{"compound": "Tl₄V₂O₇", "space_group": "P3̄m1", "system": "ε_[11̄00] = +2%, uniaxial", "method": "GGA-PBE", "cell length a [angstrom]": 6.147, "c-axis lattice parameter [angstrom]": 7.916, "ρ [g/cc]": 6.725, "mean NN distance [angstrom]": 2.017, "minimum first-shell distance around V [angstrom]": 1.704, "longest V–X distance (X = first-shell neighbor) [angstrom]": 1.814, "measured": "unstrained Tl4V2O7 (P-3m1): a = 5.939, c = 7.732 Å (293 K, diffraction); unstrained Tl4V2O7 (phase not stated): density 8.21 g/cm³ (292 K)"}
{"compound": "Li₃BiO₄", "space_group": "Pmn2₁", "method": "BLYP", "formation enthalpy [eV/atom]": -1.6}